Computed values

formula & space group & case & method & result & experimental value \\
\hline
antiperovskite Co$_4$N & - & - & PBEsol & density of states within about 0.2 eV of the Fermi level 1.375 states/eV per atom; spin polarisation near the Fermi level -80.74 %; largest spin moment on one atom 1.926 μB & Co4N (Pm-3m): ordered moment = 1.43 μB (film, for Co, 300 K, XMCD) \\
FeLaSi & P4/nmm, no. 129 & +1% strain applied along the [110] axis & PBEsol & density of states within about 0.2 eV of the Fermi level 0.883 states/eV per atom; energy relative to the unstrained cell 1.154 meV/atom; uniaxial stress, positive in tension 1.959 GPa & - \\